r²SCAN predicts that In3NP2(11-20) surface [P3m1] (thickness t = 5.9 Å) has a ⟨dNN⟩ of 2.321 Å, a separation of the film's two opposite outermost atomic planes of 4.707 Å and a min. internuclear distance of 2.073 Å.
r2SCAN+D3(BJ) predicts that the (001) face of Au-Ag-Sn compound Au2AgSn [Cmcm] (thickness t = 4.9 Å) (remark: doubtful) has a density of states N(E) averaged over approximately EF ± 0.2 eV of 0.362 states/eV per atom.
vdW-DF-cx predicts that 3C-SiC [F-43m] has a Voigt–Reuss–Hill shear modulus of 186.6 GPa, a VRH Young's modulus of 435.1 GPa, an elastic constant C11 of 385.3 GPa, an elastic constant C12 of 132.8 GPa, an elastic constant C44 of 242.6 GPa and a Poisson's ratio νH in the Hill approximation of 0.166. In experiments on it, the shear modulus is 192 GPa (zinc blende (3C, beta), quoted earlier experiment), the Young's modulus is 400 GPa (β, ceramic), the C11 is 395 GPa, the C12 is 142 GPa (zinc blende (3C, beta), quoted earlier experiment), the C44 is 252 GPa (β (zincblende)) and the Poisson's ratio is 0.17 (3C, 298 K, isotropic aggregate average from single-crystal elastic constants).
GGA-PBE predicts that the (10-10) face of indium gallium sulfide InGaS3 [R32] (thickness t = 7.4 Å) has a CBM depth below vacuum of 4.79 eV.
rev-vdW-DF2 gives a niobium substitutional on tantalum (NbTa) (next to 6 Te) in SeTaTe [P-6m2] (1 of 8 replaced) (remark: doubtful) a density of states N(E) averaged over approximately EF ± 0.4 eV of 0.764 states/eV per atom.
HSE06@PBE gives an atomically thin sheet of SSeW [P-3m1] (1-layer slab) (remark: doubtful) an E_vac − E_VBM of 6.01 eV.
r²SCAN predicts that a phosphorus substitutional on sulfur (PS) in strontium disulfide [I4/mcm] (1 of 16 replaced) has a substitution energy E_sub of 1.80 eV.
PET-OMat-S+D3(BJ) (machine-learned potential) gives a neutral gallium-on-yttrium antisite defect (GaY) in yttrium aluminum gallium carbide Y6AlGaC2 [Fm-3m] (30 atoms per supercell, pure elements as reference) a ΔEf of 1.53 eV.
HSEsol gives a neutral missing copper atom (VCu) in scandium copper indium oxide ScCu2InO4 [P-3m1] (supercell of 32 atoms) (remark: doubtful) a M_tot per cell of 1 Bohr magnetons and a maximum local spin moment of 0.176 Bohr magnetons.
GGA-PBE gives h-Al2Ti(010) surface (thickness t = 18.2 Å) a surface energy per unit area of 1.56 J m-2.
DFT-LDA predicts that ordered Sn0.375Si0.625 [Amm2] has a formation energy from the elements of 0.14 eV/atom.
DFT-LDA predicts that an atomically thin sheet of In4SSeTe2 [Cm] (1-layer slab) (remark: doubtful) has an E_vac − E_VBM of 5.26 eV.
GGA-PBE gives MoReS2Te2(110) surface [Imm2] (thickness t = 15.3 Å) a ⟨dNN⟩ of 2.486 Å, a separation of the film's two opposite outermost atomic planes of 14.57 Å and a min. internuclear distance of 2.293 Å.
PET-MAD-S 1.6 (machine-learned potential) predicts that F3HHf2Te2 [Fmmm] has a bulk modulus of 67 GPa.
r²SCAN gives a bismuth substitutional on selenium (BiSe) in ordered ZnSe0.5Te0.5 [R3m] (1 of 7 replaced) a unit-cell edge length a of 4.196 Å, a lattice constant c of 20.53 Å, a mean distance between the dopant and its 4 nearest neighbours of 2.651 Å and a change in average atomic volume of 1.885 %.
GGA-PBE predicts that an atomically thin sheet of GeMoTe3 (remark: not the ground state) has a ⟨dNN⟩ of 2.632 Å, a thickness between the outermost atoms of 3.525 Å, a unit-cell edge length a of 7.001 Å and an average distance between Mo and its 6 nearest neighbours of 2.837 Å.
GGA-PBEsol gives HgSSeZn [P3m1] a unit-cell edge length a of 4.023 Å, a lattice constant c of 6.786 Å, a crystallographic density Dx of 6.580 g/cc, a ⟨dNN⟩ of 2.441 Å and a min. internuclear distance of 2.410 Å.
GGA-PBEsol gives ordered Mg0.5Hg0.5Se(11-20) surface [R3m] (thickness t = 4.3 Å) a surface energy per unit area of 0.29 J m-2.
GGA-PBE predicts that indium monobismuthide(100) surface [P4/nmm] (thickness t = 9.8 Å) (remark: doubtful) has a density of states N(E) averaged over approximately EF ± 0.2 eV of 0.399 states/eV per atom.
r²SCAN gives the scandium aluminum indium nitride Sc2AlIn3N6 [Cm] a static dielectric constant κ of 11.4.
DFT-LDA gives a (001)-oriented slab of calcium germanide CaGe (~8 Å thick, outermost Ca replaced by Sc) a ⟨dNN⟩ of 2.704 Å, a thickness between the outermost atoms of 6.162 Å and a first-neighbor distance from a substitutional site to the film's host atoms of 2.834 Å.
GGA-PBE predicts that cadmium(II) oxide [Fm-3m] (remark: doubtful) has a density of states N(E) averaged over approximately EF ± 0.4 eV of 0.049 states/eV per atom.
WC gives Ba4Cl3Mg2P3 [C2/m] (remark: doubtful: the gap is so narrow that the bands may be crossed or inverted) a calculated band gap Eg of 0.11 eV.
PBE+D3(BJ) gives an atomically thin sheet of portlandite (CaH2O2) (2 layers thick) an electron effective mass of 0.78 m_0.